First-principles data

When lanthanum molybdenum arsenide (LaMo$_{2}$As$_{2}$) (space group Immm, no. 71) is calculated with r2SCAN, the volume is 20.3 A^3/atom.

We ran r2SCAN on ZrTiCo2 (space group Fm-3m) and found that its volume is 15.0 A^3/atom.

We ran r2SCAN on hexagonal perovskite Ba$_{5}$Ta$_{4}$O$_{15}$ and found that its volume is 14.4 A^3/atom. Experiment gives it a volume of 14.29 Å³/atom (298 K, diffraction).

We ran r2SCAN on yttrium tin germanide (YSnGe) (space group Cmcm, no. 63) and found that its volume is 23.9 A^3/atom.

When calcium gold silicide (CaAuSi) (space group P-6m2, no. 187) (no spin) is calculated with r2SCAN, the volume is 21.8 A^3/atom.

When CaNH (space group Pnma, no. 62) is calculated with r2SCAN, the volume is 11.4 A^3/atom.

When cesium actinium molybdenum oxide (CsAcMo$_{2}$O$_{8}$) (space group I-4, no. 82) is calculated with r2SCAN, the volume is 17.0 A^3/atom.

When copper mercury gallium sulfide (Cu$_{3}$HgGaS$_{4}$) (space group Cm, no. 8) is calculated with r2SCAN, the volume is 19.1 A^3/atom.

We ran r2SCAN on potassium lanthanum tin hydride (KLaSnH) (space group Cmcm, no. 63) and found that its volume is 29.7 A^3/atom.

When ordered Sr$_{0.5}$Ca$_{0.5}$O (space group R-3m, no. 166) is calculated with r2SCAN+rVV10, the volume is 15.3 A^3/atom.

When La$_{2}$C$_{2}$Te (space group Cmcm, no. 63) is calculated with r2SCAN+rVV10, the volume is 23.5 A^3/atom.

We ran r2SCAN on the Cs-Pd-Pt compound Cs$_{2}$Pd$_{2}$Pt (space group P-3m1, no. 164) and found that its volume is 41.1 A^3/atom.

When Rh$_{2}$O$_{3}$(II) is calculated with r2SCAN, the volume is 10.2 A^3/atom.

We ran r2SCAN on Sm$_{2}$Al$_{2}$O$_{5}$(OH) (space group Cm, no. 8) (no spin) and found that its volume is 9.8 A^3/atom.

When YGaGeO$_{5}$ (space group C2/c, no. 15) is calculated with r2SCAN, the volume is 11.6 A^3/atom.

When CsPd3Te2 (space group P-3m1) is calculated with r2SCAN+rVV10, the volume is 25.6 A^3/atom.

We ran r2SCAN+rVV10 on K3PtAs (space group Cmcm) and found that its volume is 31.9 A^3/atom.

We ran r2SCAN on yttrium technetium silicide (YTcSi) (space group P4/nmm, no. 129) and found that its volume is 19.2 A^3/atom.

We ran r2SCAN on the Y-Ti-Rh compound YTiRh (space group P4/nmm, no. 129) and found that its volume is 20.9 A^3/atom.

When NaGe2AsCl14 (space group P-31c) is calculated with vdW-DF-cx, the volume is 31.4 A^3/atom.

We ran r2SCAN on the Sc-Zr-Ir-Pt compound Sc$_{2}$Zr$_{3}$IrPt$_{2}$ (space group Cmcm, no. 63) and found that its volume is 19.6 A^3/atom.

We ran PBE on the Ca-Mg compound Ca$_{3}$Mg (space group Pm-3m, no. 221) and found that its volume is 36.5 A^3/atom.

We ran r2SCAN+rVV10 on potassium yttrium telluride (KYTe$_{2}$) (space group R-3m, no. 166) and found that its volume is 35.0 A^3/atom.

We ran r2SCAN on the Np-Al compound NpAl$_{3}$ (space group Pm-3m, no. 221) and found that its volume is 19.4 A^3/atom.